InLiNbRh [F-43m, No. 216]; WC; formation energy: -0.39 eV per atom
Ca<sub>2</sub>PdPt [Fm-3m, No. 225]; PET-OMat-S (machine-learned potential) (remark: without LO-TO splitting); highest zone-center phonon frequency: 213 cm⁻¹
strontium scandate (SrSc<sub>2</sub>O<sub>4</sub>) [P2<sub>1</sub>/m, No. 11]; r²SCAN; theoretical band gap: 4.48 eV
MgCd2HgSe4 [I-42m], -1.2% biaxial strain in the (001) plane; r²SCAN (remark: without LO-TO splitting); highest zone-center phonon frequency: 289 cm⁻¹
Br<sub>4</sub>InRb<sub>2</sub>Tl [P2/m, No. 10], at the lattice parameters of K<sub>2</sub>TlInBr<sub>4</sub>; evGW@r2SCAN; theoretical band gap: 4.82 eV
CZr<sub>3</sub> [C2/m, No. 12]; vdW-DF3-opt2; volume: 18.8 Å³ per atom
MoW<sub>3</sub> [Fm-3m, No. 225]; PBEsol+DMFT; largest lasting moment of a d shell in the paramagnet: 0.091 μB; largest instantaneous moment of a d shell: 1.712 μB; mass enhancement of the quasiparticles: 1.026
CN<sub>5</sub>Y<sub>4</sub>Zr<sub>2</sub> [C2/m, No. 12]; BEEF-vdW; density of states within about 0.4 eV of the Fermi level: 0.165 states/eV per atom; energy of mixing from Y2ZrN3 and Y2ZrC3 in the P-3m1 structure: 2.376 meV/atom
Ga<sub>3</sub>LaRu<sub>2</sub> [P6/mmm, No. 191]; HSE06; density of states within about 0.2 eV of the Fermi level: 0.534 states/eV per atom
HfMo5 [P4/mmm]; optB88-vdW; theoretical band gap: 0.00 eV
AsB<sub>3</sub>O<sub>6</sub> [C2, No. 5]; PET-OMAD-S (machine-learned potential); volume: 11.0 Å³ per atom
B<sub>2</sub>CrV [Amm2, No. 38], 5 GPa; LDA; density of states within about 0.2 eV of the Fermi level: 0.549 states/eV per atom; mean Fermi velocity: 3.525 10⁵ m/s
S<sub>4</sub>TiZr [Imma, No. 74]; CAM-B3LYP; theoretical band gap: 3.07 eV
Al<sub>2</sub>Ga<sub>2</sub>S<sub>3</sub>Se<sub>2</sub>Te [P1, No. 1]; HISS (remark: doubtful); hole mass (harmonic mean over directions): 1.169 m_e
CuC<sub>2</sub>NH<sub>2</sub>Br [P-1, No. 2], -2.4% (010) biaxial strain; r2SCAN+D4; volume: 13.2 Å³ per atom [observed: unstrained CuC2NH2Br (P-1): volume 13.89 Å³/atom (120 K, diffraction)]
Sc<sub>3</sub>SeW<sub>2</sub> [Immm, No. 71]; HSE06; volume: 19.6 Å³ per atom
AgCuZnSiTe4 [I-4]; PBEsol; bulk modulus: 55 GPa
Ir<sub>4</sub>Mg<sub>3</sub>Ta [P4/mmm, No. 123]; PBEsol (remark: without LO-TO splitting); highest zone-center phonon frequency: 364 cm⁻¹
B<sub>2</sub>GaLuO<sub>6</sub> [R-3, No. 148]; r²SCAN; hole mass (harmonic mean over directions): 1.824 m_e; shear modulus (Hill average): 86.40 GPa; Young's modulus (Hill average): 224.1 GPa; highest zone-centre vibration of the computed cell: 1232 cm⁻¹; energy of mixing from LuBO3 and GaBO3 in the R-3c structure: -2.364 meV/atom; Poisson's ratio (Hill average): 0.297
S<sub>5</sub>SeSn<sub>3</sub> [P3m1, No. 156], +0.75% (0001) biaxial strain; r2SCAN+D3(BJ); volume: 23.7 Å³ per atom
Ge4Sn2S4TeSe [Cm]; r²SCAN (remark: doubtful: it relaxed to a cell whose proportions differ from the given one's by over 8%); theoretical band gap: 0.22 eV
AlFeLa<sub>2</sub>O<sub>6</sub> [I4/m, No. 87], +3% (001) biaxial strain; SevenNet-0 (machine-learned potential) (remark: not the ground state); energy relative to the unstrained cell: 15.73 meV/atom; mean in-plane stress, positive in tension: 6.861 GPa
As<sub>4</sub>Ca<sub>3</sub>Cd<sub>2</sub>Cu<sub>2</sub> [P-3m1, No. 164]; PET-MAD-S 1.6+D3(BJ) (machine-learned potential); volume: 21.2 Å³ per atom
In3Ga2As4P [R3m]; r²SCAN (remark: without LO-TO splitting); highest zone-center phonon frequency: 327 cm⁻¹